HSE06 hybrid DFT run on Lu₂O₂S (lutetium oxysulfide) (space group P-3m1) finished: computed minimum direct band gap = 4.26 eV [measured: band gap 4.48 eV (powder, diffuse reflectance)]
HSE06 hybrid DFT run on potassium beryllium antimonide KBeSb (space group P4/nmm) finished: computed minimum direct band gap = 0.60 eV, mass density = 3.66 g/cm3, signed distance to the hull of all other phases (positive above) = 102 meV/atom
HSE06 hybrid DFT run on LuOI (space group P4/nmm) finished: computed minimum direct band gap = 4.60 eV
HSE06 hybrid DFT run on francium lanthanum oxide FrLaO₂ (space group P4/nmm) finished: computed minimum direct band gap = 3.80 eV, bandgap calculated with spin–orbit coupling (SOC) = 3.65 eV, mass density = 6.49 g/cm3, signed distance to the hull of all other phases (positive above) = 16 meV/atom
HSE06 hybrid DFT run on InOBr (indium oxybromide) (space group Pmmn) finished: computed minimum direct band gap = 3.51 eV
HSE06 hybrid DFT run on barium lead fluoride BaPbF₄ (space group P4/mmm) finished: computed minimum direct band gap = 6.39 eV, bandgap calculated with spin–orbit coupling (SOC) = 5.05 eV, mass density = 6.22 g/cm3, signed distance to the hull of all other phases (positive above) = 6 meV/atom
r2SCAN+D4 run on SbSeI (antimony selenoiodide) (space group P3m1) finished: computed minimum direct band gap = 1.46 eV
HSE06 hybrid DFT run on Ba₂P₂Se₆ (barium hexaselenohypodiphosphate) (space group P2₁/c) finished: computed minimum direct band gap = 3.22 eV